DFT results

AuAsTe (Pca2_1)
functional: r2SCAN meta-GGA
theoretical least direct gap: 0.85 eV

RbCl5 (P6_3/mmc)
functional: HSE06 hybrid DFT
theoretical least direct gap: 2.77 eV

PbSn3Te4 (Pm-3m)
functional: HSE06 hybrid DFT
theoretical least direct gap: 0.28 eV

Tl2SrO2 (P-3m1)
functional: HSE06 hybrid DFT
theoretical least direct gap: 2.69 eV
density: 8.07 g/cm³
energy above competing phases: -27 meV/atom

SiSe2 (Pna2_1)
functional: HSE06 hybrid DFT
theoretical least direct gap: 3.17 eV

HgCdSiTe4 (I-4)
functional: r2SCAN+rVV10
theoretical least direct gap: 1.54 eV

Ag2BaSiTe4 (I222)
functional: HSE06 hybrid DFT
theoretical least direct gap: 0.71 eV

Rb2ScInF6 (Fm-3m)
functional: HSE06 hybrid DFT
theoretical least direct gap: 4.69 eV

MgB2O4 (I-4)
functional: HSE06 hybrid DFT
theoretical least direct gap: 8.87 eV

Ba2HfTiO6 (Fm-3m)
functional: HSE06 hybrid DFT
theoretical least direct gap: 3.99 eV

2H-LiTaSe2 (P6_3/mmc)
functional: r2SCAN meta-GGA
theoretical least direct gap: 1.55 eV

NH4Cl phase III
functional: HSE06 hybrid DFT
theoretical least direct gap: 6.59 eV

CdSnP2 (Pna2_1)
functional: HSE06 hybrid DFT
theoretical least direct gap: 1.26 eV
experiment: CdSnP2 (chalcopyrite, I-42d): band gap = 1.17 eV (direct, lowest interband transition A)

Rb2Ge2Si2O7 (R-3m)
functional: HSE06 hybrid DFT
theoretical least direct gap: 5.02 eV

Be(N3)Cl (P1), no spin
functional: r2SCAN+rVV10
theoretical least direct gap: 4.81 eV

Sn2Ta2O7 (Cc)
functional: HSE06 hybrid DFT
theoretical least direct gap: 2.58 eV

Ba2ThPoO6 (P21/c)
functional: r2SCAN meta-GGA
theoretical least direct gap: 3.27 eV
theoretical band gap with spin-orbit coupling: 2.27 eV

CsLuF4 (P21/c)
functional: HSE06 hybrid DFT
theoretical least direct gap: 8.06 eV

CsHgAlTe3 (C2/m)
functional: r2SCAN+rVV10
theoretical least direct gap: 1.68 eV

RbBrF2 (R-3m)
functional: HSE06 hybrid DFT
theoretical least direct gap: 4.77 eV

Li2GaBO4 (I-4)
functional: HSE06 hybrid DFT
theoretical least direct gap: 6.77 eV
density: 3.70 g/cm³
energy above competing phases: 32 meV/atom

BiSI (P4/nmm)
functional: rev-vdW-DF2
theoretical least direct gap: 0.45 eV
experiment: BiSI (Pnma): smallest direct gap = 1.63 eV (room-temperature photoluminescence peak)

cubic perovskite CsSnCl3
functional: HSE06 hybrid DFT
theoretical least direct gap: 1.30 eV
experiment: band gap = 2.83 eV (cubic perovskite, powder, 300 K, UV-visible diffuse reflectance)

KIO3 (I-42m)
functional: HSE06 hybrid DFT
theoretical least direct gap: 4.18 eV
experiment: KIO3 (P1): optical gap = 4.02 eV (single crystal, 298 K, optical absorption edge)

Cs3Tl3WO6 (R3)
functional: HSE06 hybrid DFT
theoretical least direct gap: 3.21 eV

Ba2BiSbO6 (R-3)
functional: HSE06 hybrid DFT
theoretical least direct gap: 3.97 eV

PbSnS2 (P21)
functional: HSE06 hybrid DFT
theoretical least direct gap: 1.49 eV

Rb2KSiS3Cl (Cm)
functional: DFT-LDA
theoretical least direct gap: 3.27 eV

Zn2BeTe3 (Imm2)
functional: HSE06 hybrid DFT
theoretical least direct gap: 2.78 eV
density: 5.43 g/cm³
energy above competing phases: 15 meV/atom

MgIn2Te4 (I-42m)
functional: r2SCAN+rVV10
theoretical least direct gap: 1.17 eV

SrPbCl4 (Pmn2_1)
functional: HSE06 hybrid DFT
theoretical least direct gap: 4.96 eV

CaSnP2S6 (Pc)
functional: HSE06 hybrid DFT
theoretical least direct gap: 2.69 eV
theoretical band gap with spin-orbit coupling: 2.47 eV